Relaxed structures from a DFT study of interstitial Pt in BN (F-43m)

They can include metastable forms and reference structures, such as a clean host or a free molecule. Learned potentials proposed many of the starting structures, and made any amorphous part.

A periodic cell (B64N64Pt, charge +4), relaxed in r2SCAN with forces of up to 0.32 eV/Å left:
129
Lattice="-7.2194 0 7.2194 0 7.2194 7.2194 -7.2194 7.2194 0" pbc="T T T"
B -1.748 1.754 0.015
B -3.368 3.379 0.243
B -3.553 1.732 1.838
B -8.993 7.208 1.793
B -5.283 3.437 1.95
N -2.675 2.689 2.701
N -4.498 4.499 2.678
N -6.289 6.287 2.666
N -8.096 8.104 2.688
B -3.568 0.041 3.552
B -5.379 1.792 3.617
B -7.215 3.606 3.631
B -3.567 3.596 3.614
B -8.987 5.45 3.577
B -5.401 5.399 3.605
B -7.199 7.202 3.582
B -3.594 7.207 3.612
B -8.994 9.012 3.59
B -5.423 8.971 3.563
N -4.488 2.71 4.493
N -6.303 4.504 4.499
N -2.685 4.505 4.498
N -8.1 6.309 4.491
N -4.498 6.299 4.495
N -9.894 8.129 4.486
N -6.309 8.085 4.483
N -8.108 9.907 4.489
B -10.59 5.746 5.199
B -5.67 10.575 5.18
B -5.38 0.103 5.344
B -7.205 1.818 5.413
B -3.576 1.828 5.393
B -8.979 3.593 5.442
B -5.394 3.61 5.409
B -1.8 3.593 5.388
B -7.193 5.405 5.408
B -3.596 5.4 5.407
B -5.403 7.186 5.401
B -1.794 7.205 5.414
B -8.955 7.261 5.38
B -7.246 8.948 5.37
B -3.599 8.962 5.416
N -6.3 2.71 6.306
N -8.105 4.508 6.312
N -4.495 4.504 6.305
N -6.303 6.303 6.306
N -2.688 6.299 6.309
N -9.86 6.38 6.308
N -8.106 8.109 6.306
N -4.5 8.094 6.312
N -11.693 8.16 6.292
N -6.359 9.841 6.296
N -9.904 9.928 6.3
N -8.098 11.708 6.315
B -7.232 0.054 7.213
B -5.394 1.831 7.209
B -7.191 3.605 7.218
B -8.968 5.413 7.216
B -5.397 5.401 7.21
B -12.515 6.045 7.174
B -7.2 7.197 7.211
B -3.59 7.186 7.216
B -10.733 7.334 7.216
B -9.026 9.012 7.21
B -5.405 8.951 7.216
B -7.349 10.657 7.161
B -10.817 10.828 7.207
B -9.02 12.617 7.21
N -5.662 12.019 7.487
N -8.096 2.695 8.118
N -9.874 4.504 8.147
N -6.301 4.506 8.114
N -8.104 6.312 8.116
N -4.496 6.303 8.116
N -13.517 8.134 8.112
N -6.306 8.101 8.119
N -2.675 8.089 8.119
N -9.882 8.157 8.123
N -11.714 9.929 8.114
N -8.155 9.874 8.125
N -9.912 11.723 8.115
N -8.093 13.517 8.101
N -11.593 6.492 8.156
N -4.474 9.849 8.17
N -6.53 11.522 8.205
B -5.404 3.603 9.007
B -10.78 5.427 9.036
B -7.198 5.407 9.013
B -9 7.219 9.025
B -5.399 7.197 9.014
B -12.611 7.276 9.046
B -14.42 9.02 9.015
B -10.815 9.037 9.022
B -7.221 8.984 9.023
B -9.045 10.814 9.026
B -10.816 12.623 9.008
B -8.962 3.59 9.052
B -7.283 12.643 9.077
N -8.104 4.508 9.917
N -9.903 6.313 9.926
N -6.301 6.311 9.92
N -11.714 8.124 9.928
N -8.111 8.113 9.93
N -4.491 8.112 9.918
N -13.527 9.914 9.91
N -9.926 9.927 9.937
N -6.315 9.904 9.934
N -11.721 11.726 9.921
N -8.142 11.717 9.947
N -9.904 13.532 9.912
B -7.242 3.589 10.777
B -9.006 5.41 10.826
B -5.403 5.411 10.786
B -7.208 7.215 10.819
B -9.018 9.017 10.834
B -10.848 10.811 10.795
N -8.104 6.31 11.728
N -9.913 8.108 11.732
N -6.308 8.152 11.7
N -11.745 9.867 11.695
N -8.119 9.929 11.735
N -13.557 11.719 11.692
N -11.708 13.597 11.681
N -9.962 11.723 11.776
B -7.225 5.411 12.611
Pt -11.619 11.618 13.405
N -8.11 8.123 13.53
N -13.542 13.685 13.453
N -9.879 9.87 13.559

A periodic cell (B64N64Pt, charge +3, net moment 1 μB), relaxed in r2SCAN with forces of up to 0.35 eV/Å left:
129
Lattice="-7.2194 0 7.2194 0 7.2194 7.2194 -7.2194 7.2194 0" pbc="T T T"
B -3.564 1.787 1.801
B -8.996 7.207 1.797
B -5.274 3.594 1.896
B -7.137 5.437 1.885
N -2.674 2.691 2.697
N -6.277 6.343 2.74
N -8.095 8.101 2.693
N -4.426 4.502 2.76
B -5.374 1.777 3.619
B -7.169 3.585 3.636
B -3.579 3.595 3.595
B -8.999 5.411 3.631
B -5.371 5.409 3.628
B -10.805 7.205 3.605
B -7.196 7.22 3.614
B -8.999 9.008 3.582
N -2.739 4.522 4.432
N -4.473 2.688 4.516
N -6.285 4.502 4.512
N -8.094 6.308 4.51
N -4.495 6.327 4.506
N -9.894 8.109 4.506
N -6.297 8.113 4.496
N -8.103 9.926 4.483
B -1.824 3.674 5.208
B -7.186 1.791 5.414
B -8.992 3.6 5.421
B -5.403 3.592 5.403
B -10.791 5.405 5.411
B -7.193 5.402 5.418
B -3.613 5.43 5.379
B -12.599 7.204 5.402
B -9.001 7.189 5.402
B -5.392 7.22 5.412
B -10.837 8.963 5.37
B -7.189 9.006 5.378
N -8.339 11.942 5.972
N -6.174 9.813 6.191
N -6.29 2.695 6.31
N -8.092 4.503 6.314
N -4.508 4.515 6.298
N -9.894 6.306 6.31
N -6.289 6.313 6.314
N -2.738 6.371 6.281
N -11.696 8.11 6.309
N -8.086 8.1 6.316
N -4.482 8.117 6.312
N -9.892 9.952 6.319
B -1.837 5.543 7.1
B -8.99 1.795 7.216
B -10.783 3.597 7.222
B -7.196 3.599 7.216
B -3.743 3.608 7.198
B -12.502 5.448 7.242
B -8.992 5.4 7.218
B -5.408 5.415 7.219
B -14.397 7.215 7.198
B -10.801 7.195 7.208
B -7.174 7.192 7.226
B -3.597 7.238 7.21
B -12.626 9.003 7.207
B -5.352 9.002 7.218
Pt -7.174 11.124 7.196
B -9.001 8.788 7.256
B -9.061 10.604 7.34
N -9.868 11.677 8.049
N -8.092 2.696 8.113
N -9.892 4.505 8.12
N -6.291 4.506 8.116
N -11.66 6.347 8.132
N -8.09 6.31 8.119
N -4.477 6.304 8.113
N -13.51 8.106 8.111
N -9.927 8.073 8.133
N -6.288 8.123 8.118
N -2.671 8.101 8.113
N -11.724 9.914 8.114
N -4.464 9.913 8.128
N -8.076 13.488 8.079
N -8.266 9.759 8.301
N -5.981 11.859 8.382
B -8.992 3.598 9.014
B -10.775 5.407 9.035
B -7.19 5.407 9.017
B -12.6 7.229 9.026
B -8.987 7.186 9.041
B -5.382 7.211 9.028
B -14.416 9.014 9.011
B -10.826 9.01 9.037
B -12.629 10.825 9.023
B -3.63 5.449 9.065
B -7.15 8.959 9.088
B -9.02 10.782 9.23
N -8.094 4.51 9.911
N -9.897 6.322 9.918
N -6.283 6.313 9.914
N -11.709 8.123 9.924
N -8.089 8.104 9.938
N -4.475 8.106 9.921
N -13.514 9.92 9.915
N -6.27 9.912 9.938
N -11.699 11.724 9.911
N -8.08 11.713 9.945
N -9.891 13.512 9.91
N -9.94 9.912 9.973
B -7.188 3.61 10.798
B -9.003 5.43 10.783
B -10.803 7.223 10.825
B -7.182 7.226 10.812
B -12.612 9.023 10.819
B -12.604 12.637 10.815
B -8.993 9.005 10.858
B -10.816 10.83 10.851
N -8.101 6.368 11.664
N -9.906 8.126 11.725
N -6.279 8.108 11.729
N -11.695 9.923 11.711
N -8.088 9.914 11.734
N -13.506 11.733 11.703
N -9.897 11.724 11.73
N -11.698 13.524 11.723
B -7.196 5.486 12.508
B -9.001 7.25 12.604
B -10.797 9.026 12.634
B -12.566 10.825 12.589
N -8.091 8.111 13.526
N -9.893 9.917 13.534
N -11.689 11.723 13.535
N -13.505 13.518 13.529

A periodic cell (B64N64Pt, charge +3, net moment 3 μB), relaxed in r2SCAN with forces of up to 0.34 eV/Å left:
129
Lattice="-7.2194 0 7.2194 0 7.2194 7.2194 -7.2194 7.2194 0" pbc="T T T"
B -3.576 1.8 1.799
B -9.001 7.231 1.799
B -5.324 3.618 1.857
B -7.172 5.471 1.855
N -2.68 2.701 2.699
N -4.451 4.511 2.735
N -6.29 6.348 2.735
N -8.1 8.117 2.7
B -5.38 1.789 3.61
B -7.18 3.596 3.631
B -3.58 3.603 3.592
B -9.005 5.417 3.63
B -5.383 5.415 3.618
B -10.808 7.214 3.606
B -7.198 7.216 3.605
B -9 9.02 3.588
N -4.474 2.7 4.513
N -6.288 4.504 4.507
N -2.714 4.523 4.458
N -8.099 6.309 4.507
N -4.485 6.314 4.503
N -9.896 8.119 4.51
N -6.289 8.084 4.472
N -8.09 9.929 4.496
B -1.786 3.68 5.252
B -3.625 1.749 5.365
B -7.188 1.799 5.412
B -8.996 3.603 5.419
B -5.405 3.598 5.402
B -10.799 5.407 5.411
B -7.196 5.403 5.415
B -3.598 5.429 5.391
B -12.603 7.218 5.401
B -9.004 7.187 5.401
B -5.381 7.201 5.404
B -7.17 8.965 5.351
N -6.086 9.705 6.102
N -8.269 11.959 6.076
N -6.29 2.701 6.31
N -8.094 4.505 6.312
N -4.504 4.516 6.301
N -9.901 6.306 6.308
N -6.288 6.309 6.311
N -2.716 6.359 6.295
N -11.696 8.121 6.309
N -8.088 8.093 6.312
N -4.452 8.082 6.306
N -9.871 9.964 6.34
B -1.79 5.564 7.136
B -8.995 1.804 7.216
B -10.793 3.603 7.214
B -7.198 3.603 7.216
B -3.746 3.616 7.207
B -8.996 5.399 7.215
B -5.406 5.416 7.221
B -12.545 5.468 7.226
B -14.403 7.233 7.206
B -10.809 7.192 7.208
B -7.178 7.185 7.222
B -3.581 7.227 7.213
B -9.019 8.787 7.248
B -12.626 9.011 7.209
B -5.324 8.96 7.195
Pt -7.128 10.87 7.182
B -9.081 10.639 7.388
N -8.094 2.703 8.114
N -9.897 4.506 8.115
N -6.291 4.508 8.117
N -11.672 6.344 8.123
N -8.092 6.305 8.118
N -4.476 6.304 8.117
N -13.51 8.118 8.113
N -9.936 8.062 8.129
N -6.288 8.113 8.112
N -2.68 8.118 8.116
N -11.722 9.919 8.118
N -4.484 9.923 8.112
N -9.869 11.692 8.072
N -8.091 13.54 8.105
N -8.302 9.729 8.305
N -6.079 11.941 8.338
B -8.995 3.603 9.014
B -10.783 5.41 9.023
B -7.189 5.406 9.02
B -12.605 7.23 9.024
B -8.991 7.177 9.04
B -5.381 7.21 9.03
B -14.417 9.022 9.015
B -10.825 9.005 9.035
B -12.627 10.829 9.027
B -3.629 5.457 9.072
B -7.157 8.941 9.095
B -9.025 10.791 9.244
N -8.092 4.51 9.916
N -9.897 6.312 9.92
N -6.282 6.313 9.918
N -11.704 8.118 9.919
N -8.091 8.092 9.943
N -4.481 8.116 9.92
N -13.509 9.922 9.918
N -6.288 9.923 9.922
N -11.697 11.727 9.915
N -8.088 11.723 9.941
N -9.897 13.526 9.916
N -9.937 9.908 9.974
B -8.993 5.428 10.793
B -10.799 7.215 10.824
B -7.18 7.218 10.82
B -12.605 9.014 10.81
B -14.402 10.832 10.805
B -10.81 10.829 10.846
B -12.604 12.637 10.822
B -8.991 9 10.86
N -8.092 6.355 11.682
N -9.897 8.117 11.724
N -6.281 8.118 11.723
N -11.673 9.913 11.693
N -8.091 9.918 11.731
N -13.501 11.728 11.715
N -9.901 11.727 11.729
N -11.701 13.532 11.724
B -7.173 5.491 12.547
B -8.994 7.245 12.612
B -10.785 9.015 12.628
B -12.547 10.807 12.57
N -8.092 8.121 13.526
N -9.897 9.92 13.53
N -11.704 11.723 13.532
N -13.502 13.541 13.526

A periodic cell (B64N64Pt, charge +2), relaxed in r2SCAN with forces of up to 0.45 eV/Å left:
129
Lattice="-7.2194 0 7.2194 0 7.2194 7.2194 -7.2194 7.2194 0" pbc="T T T"
B -3.615 5.4 1.796
B -7.22 9.015 1.802
N -2.72 2.75 2.648
N -6.266 6.295 2.647
N -4.506 4.51 2.678
N -8.134 8.101 2.713
B -1.862 1.895 3.559
B -3.624 3.628 3.589
B -5.388 5.391 3.589
B -7.121 7.153 3.559
N -7.815 6.011 4.337
N -10.222 8.42 4.337
N -4.568 2.764 4.501
N -6.253 4.448 4.501
N -2.704 4.515 4.489
N -4.5 6.311 4.489
N -6.297 8.108 4.491
N -8.126 9.938 4.492
Pt -9.018 7.213 5.01
B -3.697 1.892 5.392
B -5.41 3.606 5.405
B -1.801 3.632 5.394
B -7.123 5.32 5.395
B -3.601 5.414 5.402
B -5.383 7.215 5.392
B -7.171 9.064 5.372
N -6.316 2.7 6.311
N -8.113 4.477 6.304
N -4.503 4.512 6.311
N -6.279 6.31 6.305
N -2.701 6.314 6.3
N -11.756 8.122 6.305
N -4.498 8.117 6.297
N -6.293 9.941 6.286
N -9.925 9.953 6.304
N -8.117 11.736 6.297
N -10.077 6.157 6.486
N -7.962 8.272 6.485
B -9.018 7.213 6.967
B -5.436 1.802 7.216
B -7.213 3.58 7.216
B -3.607 3.632 7.217
B -9.059 5.25 7.222
B -5.382 5.408 7.217
B -1.8 5.419 7.206
B -10.982 7.177 7.223
B -3.596 7.215 7.207
B -7.054 7.255 7.221
B -5.387 9.033 7.192
B -8.98 9.179 7.221
B -7.203 10.846 7.193
B -3.615 10.802 7.191
B -5.432 12.618 7.192
N -8.158 6.352 8.045
N -9.88 8.075 8.045
N -8.117 2.693 8.115
N -9.931 4.465 8.128
N -6.311 4.508 8.107
N -11.768 6.303 8.128
N -4.496 6.313 8.116
N -13.542 8.117 8.115
N -6.269 8.126 8.128
N -2.703 8.118 8.107
N -11.727 9.922 8.107
N -4.51 9.927 8.089
N -8.109 9.964 8.128
N -9.921 11.738 8.115
N -6.308 11.723 8.089
N -8.116 13.531 8.106
B -9.023 3.597 9.005
B -7.176 5.371 9.032
B -12.638 7.212 9.005
B -5.4 7.218 9.006
B -1.799 7.216 9.01
B -7.204 9.03 9.014
B -3.614 9.031 8.985
B -10.864 9.06 9.034
B -12.629 10.825 9.022
B -9.016 10.834 9.005
B -5.411 10.824 8.996
B -10.819 12.635 9.023
B -7.204 12.619 8.985
B -9.019 7.214 9.083
N -8.117 4.517 9.896
N -9.922 6.312 9.907
N -6.322 6.312 9.894
N -11.717 8.117 9.895
N -8.116 8.118 9.906
N -4.552 8.135 9.866
N -13.534 9.92 9.915
N -9.921 9.913 9.895
N -6.313 9.919 9.899
N -11.725 11.729 9.914
N -8.1 11.681 9.867
N -9.903 13.55 9.932
B -7.211 3.613 10.812
B -9.017 5.411 10.819
B -5.417 5.408 10.811
B -10.823 7.218 10.819
B -7.215 7.213 10.818
B -3.698 7.277 10.78
B -12.622 9.023 10.811
B -9.022 9.019 10.818
B -5.432 9.037 10.809
B -10.827 10.818 10.812
B -7.196 10.802 10.808
B -8.957 12.537 10.779
N -8.118 6.315 11.709
N -9.92 8.116 11.711
N -6.32 8.119 11.709
N -11.723 9.919 11.706
N -8.115 9.914 11.708
N -13.534 11.731 11.708
N -9.911 11.711 11.711
N -11.742 13.542 11.711
B -7.219 5.415 12.615
B -9.02 7.214 12.621
B -5.435 7.217 12.613
B -10.821 9.016 12.615
B -7.218 9.017 12.622
B -12.628 10.825 12.606
B -9.018 10.798 12.613
B -10.866 12.587 12.591
N -8.118 8.116 13.518
N -9.92 9.912 13.516
N -11.744 11.71 13.506
N -13.54 13.533 13.515
B -7.223 7.215 14.425
B -9.018 9.01 14.426

A periodic cell (B64N64Pt, charge +2, net moment 2 μB), relaxed in r2SCAN with forces of up to 0.47 eV/Å left:
129
Lattice="-7.2194 0 7.2194 0 7.2194 7.2194 -7.2194 7.2194 0" pbc="T T T"
B -3.617 5.396 1.798
N -2.711 2.746 2.645
N -6.271 6.303 2.647
N -4.506 4.51 2.68
N -8.123 8.112 2.693
B -1.845 1.869 3.542
B -7.154 7.169 3.544
B -3.618 3.621 3.586
B -5.396 5.397 3.587
N -7.856 6.037 4.299
N -10.185 8.395 4.297
N -4.558 2.755 4.497
N -6.261 4.456 4.498
N -2.703 4.512 4.489
N -4.505 6.312 4.489
N -6.308 8.111 4.491
N -8.121 9.933 4.488
Pt -9.018 7.211 5.191
B -3.672 1.874 5.37
B -5.409 3.605 5.398
B -1.798 3.628 5.388
B -7.148 5.338 5.37
B -3.602 5.415 5.399
B -5.391 7.217 5.389
B -7.16 9.079 5.374
N -6.314 2.699 6.305
N -8.117 4.481 6.298
N -4.505 4.512 6.304
N -6.291 6.315 6.296
N -2.702 6.314 6.298
N -11.746 8.115 6.296
N -4.503 8.119 6.294
N -9.922 9.949 6.297
N -6.289 9.947 6.29
N -8.114 11.733 6.294
N -10.088 6.128 6.497
N -7.95 8.303 6.499
B -9.019 7.215 7.107
B -5.431 1.802 7.207
B -7.212 3.582 7.207
B -3.607 3.63 7.207
B -9.064 5.237 7.218
B -5.388 5.409 7.207
B -1.798 5.418 7.202
B -10.99 7.172 7.221
B -3.598 7.216 7.202
B -7.048 7.258 7.221
B -5.384 9.034 7.195
B -8.975 9.193 7.218
B -3.618 10.798 7.195
B -7.2 10.852 7.196
B -5.435 12.616 7.195
N -8.116 2.696 8.105
N -9.93 4.461 8.132
N -6.313 4.509 8.102
N -11.77 6.302 8.13
N -4.501 6.312 8.105
N -8.155 6.35 8.063
N -13.537 8.117 8.105
N -9.883 8.079 8.063
N -6.268 8.129 8.13
N -2.703 8.118 8.102
N -11.725 9.921 8.101
N -4.51 9.925 8.092
N -8.108 9.969 8.132
N -9.922 11.735 8.105
N -6.309 11.725 8.092
N -8.116 13.531 8.102
B -7.22 1.794 9.009
B -9.021 3.591 9.005
B -7.169 5.365 9.042
B -3.599 5.416 9.01
B -12.643 7.215 9.005
B -5.396 7.216 9.005
B -1.799 7.216 9.005
B -7.202 9.034 9.018
B -3.611 9.028 8.987
B -10.87 9.065 9.042
B -12.629 10.824 9.017
B -9.017 10.838 9.004
B -5.41 10.825 9
B -7.208 12.622 8.987
B -9.019 7.215 9.121
N -8.116 4.515 9.896
N -9.924 6.31 9.915
N -6.318 6.312 9.896
N -11.72 8.117 9.897
N -8.114 8.12 9.915
N -4.548 8.129 9.866
N -13.533 9.921 9.909
N -9.922 9.915 9.896
N -6.313 9.921 9.9
N -11.725 11.728 9.908
N -8.109 11.684 9.864
N -9.914 13.539 9.911
B -7.209 3.61 10.81
B -9.016 5.406 10.823
B -5.41 5.405 10.81
B -10.829 7.219 10.824
B -7.209 7.212 10.823
B -3.666 7.26 10.762
B -12.628 9.025 10.809
B -9.023 9.024 10.823
B -5.424 9.033 10.806
B -10.829 10.821 10.81
B -7.202 10.81 10.805
B -8.974 12.562 10.762
N -8.117 6.314 11.709
N -9.921 8.117 11.71
N -6.315 8.118 11.708
N -11.725 9.919 11.705
N -8.116 9.917 11.708
N -13.532 11.73 11.706
N -9.916 11.717 11.708
N -11.731 13.538 11.711
B -7.216 5.414 12.614
B -9.02 7.214 12.621
B -5.429 7.214 12.608
B -10.822 9.016 12.614
B -7.217 9.016 12.62
B -12.629 10.825 12.605
B -9.021 10.802 12.608
B -10.878 12.57 12.593
N -8.118 8.116 13.516
N -9.923 9.915 13.513
N -11.75 11.703 13.51
N -13.536 13.53 13.513
B -7.222 7.214 14.421
B -9.02 9.011 14.422

A periodic cell (B64N64Pt), relaxed in r2SCAN with forces of up to 0.34 eV/Å left:
129
Lattice="-7.2194 0 7.2194 0 7.2194 7.2194 -7.2194 7.2194 0" pbc="T T T"
B -1.793 1.785 0.019
B -3.615 3.606 0.024
B -5.436 5.428 0.018
N -2.712 2.703 2.692
N -4.519 4.51 2.692
N -6.326 6.315 2.693
N -8.125 8.117 2.692
B -1.809 1.8 3.591
B -3.615 3.607 3.593
B -5.422 5.413 3.591
B -7.225 7.216 3.594
N -4.519 2.703 4.488
N -6.326 4.508 4.487
N -2.711 4.511 4.487
N -8.132 6.311 4.487
N -4.516 6.317 4.487
N -9.934 8.115 4.487
N -6.319 8.123 4.487
N -8.124 9.925 4.487
B -3.616 1.797 5.386
B -5.425 3.607 5.386
B -1.804 3.608 5.386
B -7.224 5.411 5.39
B -3.615 5.417 5.386
B -0.01 5.415 5.405
B -9.031 7.218 5.39
B -5.418 7.215 5.391
B -1.806 7.211 5.405
B -7.226 9.023 5.391
B -8.963 3.6 5.495
B -10.841 5.479 5.494
B -3.609 8.954 5.497
B -5.485 10.831 5.495
N -6.329 2.702 6.286
N -8.1 4.507 6.325
N -4.527 4.519 6.267
N -9.935 6.341 6.326
N -6.33 6.322 6.273
N -2.71 6.321 6.287
N -11.741 8.113 6.286
N -8.12 8.111 6.272
N -4.515 8.091 6.327
N -9.922 9.915 6.266
N -6.35 9.926 6.325
N -8.12 11.732 6.286
B -3.614 3.607 7.139
B -5.422 1.801 7.176
B -7.232 3.608 7.19
B -9.027 5.415 7.212
B -5.435 5.429 7.163
B -1.808 5.414 7.174
B -10.834 7.209 7.19
B -7.225 7.217 7.185
B -3.616 7.223 7.191
B -0.005 7.217 7.217
B -9.013 9.006 7.161
B -5.424 9.017 7.212
B -7.218 10.825 7.191
N -6.392 4.528 8.029
N -4.534 6.382 8.03
N -9.914 8.05 8.027
N -11.743 9.918 8.002
N -8.06 9.908 8.029
N -9.922 11.738 8.006
N -8.12 2.702 8.117
N -9.929 4.512 8.116
N -11.74 6.321 8.116
N -8.129 6.313 8.088
N -13.538 8.124 8.11
N -6.322 8.121 8.088
N -2.71 8.111 8.117
N -4.522 9.92 8.116
N -6.33 11.731 8.116
N -8.132 13.529 8.109
B -3.692 5.53 8.949
B -10.753 8.895 8.947
B -8.913 10.749 8.947
B -7.219 1.802 9.017
B -9.024 3.606 9.017
B -5.548 3.692 8.95
B -10.836 5.417 9.017
B -7.249 5.435 8.995
B -12.64 7.221 9.016
B -9.008 7.193 8.994
B -5.442 7.239 8.995
B -1.81 7.209 9.017
B -7.204 9 8.995
B -3.615 9.015 9.017
B -5.426 10.826 9.017
B -7.232 12.63 9.016
N -4.888 4.882 9.675
N -9.564 9.554 9.674
N -8.126 4.516 9.909
N -9.926 6.316 9.908
N -6.391 6.383 9.912
N -11.718 8.116 9.913
N -8.06 8.051 9.912
N -4.525 8.117 9.909
N -13.544 9.945 9.913
N -6.325 9.917 9.909
Pt -10.853 10.81 9.936
N -8.131 11.709 9.914
N -9.952 13.531 9.914
B -7.226 3.616 10.819
B -9.026 5.416 10.816
B -5.509 5.5 10.805
B -10.826 7.216 10.818
B -7.225 7.217 10.814
B -3.625 7.216 10.818
B -8.943 8.932 10.804
B -12.623 9.038 10.828
B -5.424 9.018 10.817
B -7.227 10.817 10.818
B -9.047 12.615 10.828
N -8.127 6.314 11.722
N -9.927 8.113 11.728
N -6.323 8.119 11.723
N -8.123 9.917 11.727
B -10.83 10.83 11.65
N -13.546 11.734 11.727
N -11.744 13.539 11.727
N -11.813 9.844 11.99
N -9.851 11.811 11.984
B -5.424 7.222 12.625
B -7.22 9.017 12.625
N -8.123 8.115 13.531
N -13.545 13.537 13.531
N -9.913 9.905 13.577
N -11.754 11.746 13.575

A periodic cell (B64N64Pt, charge -2), relaxed in r2SCAN with forces of up to 0.55 eV/Å left:
129
Lattice="-7.2194 0 7.2194 0 7.2194 7.2194 -7.2194 7.2194 0" pbc="T T T"
B -1.808 1.801 0.01
B -3.613 3.61 0.011
B -3.612 1.814 1.806
B -5.4 3.649 1.826
B -1.809 3.611 1.82
B -7.196 5.424 1.83
B -3.606 5.419 1.832
B -9.024 7.219 1.807
B -5.417 7.216 1.832
B -7.225 9.019 1.823
N -2.71 2.708 2.714
N -8.13 8.123 2.715
N -4.485 4.513 2.75
N -6.332 6.352 2.755
B -3.6 0.01 3.611
B -5.426 1.822 3.609
B -7.227 3.608 3.619
B -3.628 3.618 3.608
B -9.024 5.408 3.622
B -5.42 5.419 3.624
B -1.804 5.409 3.631
B -7.219 7.217 3.623
B -3.615 7.209 3.633
B -9.024 9.032 3.622
B -5.417 9.009 3.626
N -4.526 2.705 4.517
N -6.324 4.512 4.526
N -2.77 4.503 4.475
N -8.13 6.314 4.523
N -4.526 6.313 4.526
N -9.928 8.123 4.518
N -6.332 8.083 4.487
N -8.139 9.945 4.532
B -5.368 0.053 5.421
B -7.221 1.805 5.419
B -2.002 3.541 5.411
B -9.03 3.606 5.425
B -5.422 3.607 5.423
B -10.826 5.415 5.426
B -7.225 5.416 5.425
B -3.635 5.42 5.422
B -9.024 7.217 5.432
B -5.42 7.216 5.422
B -1.805 7.211 5.432
B -10.86 9.002 5.433
B -7.196 9.01 5.417
B -3.606 9.008 5.423
N -6.088 9.708 6.085
B -7.535 11.977 6.096
N -6.324 2.705 6.33
N -8.126 4.51 6.329
N -4.528 4.507 6.333
N -9.929 6.315 6.327
N -6.325 6.313 6.327
N -2.772 6.364 6.336
N -11.726 8.134 6.326
N -8.133 8.102 6.334
N -4.484 8.087 6.326
N -10.026 9.846 6.339
N -8.779 11.694 6.366
B -7.225 3.608 7.233
B -9.03 5.416 7.234
B -5.423 5.418 7.234
B -14.431 7.22 7.217
B -10.834 7.214 7.244
B -7.228 7.221 7.233
B -3.628 7.233 7.221
B -12.643 9.015 7.237
B -5.402 9.018 7.192
B -2.002 5.428 7.299
B -12.587 5.457 7.268
B -9.078 8.969 7.282
Pt -7.206 10.715 7.325
B -10.873 10.803 7.258
N -8.125 2.706 8.133
N -9.924 4.514 8.136
N -6.325 4.509 8.135
N -8.13 6.311 8.138
N -4.526 6.322 8.134
N -11.691 6.352 8.142
N -13.546 8.118 8.14
N -9.983 8.065 8.147
N -6.329 8.112 8.124
N -2.709 8.124 8.13
N -4.496 9.933 8.126
N -8.137 13.525 8.111
N -11.763 9.908 8.151
N -10.027 11.72 8.213
N -6.097 11.968 8.346
N -8.397 9.669 8.394
B -7.222 5.421 9.037
B -5.427 7.231 9.018
B -12.644 10.824 9.046
B -9.039 7.205 9.055
B -10.851 9.002 9.059
B -7.269 8.997 9.064
B -9.078 10.778 9.093
B -10.862 12.628 9.058
N -8.122 4.515 9.938
N -6.311 6.327 9.917
N -11.742 8.11 9.949
N -4.515 8.131 9.925
N -13.545 9.919 9.942
N -6.327 9.935 9.946
N -11.728 11.732 9.927
N -9.928 13.539 9.933
N -9.928 6.307 9.953
N -8.128 8.08 9.979
N -9.985 9.911 9.995
N -8.132 11.723 9.953
B -5.372 5.419 10.79
B -7.23 7.237 10.824
B -14.434 10.843 10.842
B -10.834 10.814 10.847
B -9.039 9.006 10.855
N -13.432 11.743 11.628
N -8.109 6.37 11.689
N -6.31 8.142 11.73
N -11.689 9.916 11.706
N -8.13 9.921 11.746
N -9.928 11.73 11.742
N -11.706 13.553 11.723
N -9.928 8.105 11.752
B -6.949 5.666 12.401
B -12.588 10.792 12.604
N -8.121 8.12 13.543
N -9.924 9.921 13.544
N -11.718 11.734 13.543
N -13.426 13.655 13.533
